First-principles data

- orthorhombic Hf2ZrTiSi4 [Pmm2]: PET-OMat-S (machine-learned potential) (remark: without LO-TO splitting) highest zone-center phonon frequency 359 cm-1
- cubic Li2O [Pn-3m]: RPBE (remark: without LO-TO splitting) highest zone-center phonon frequency 723 cm-1; vs lab value: Li2O (antifluorite, Fm-3m): highest zone-centre phonon 520 cm⁻¹ (powder, Raman spectroscopy)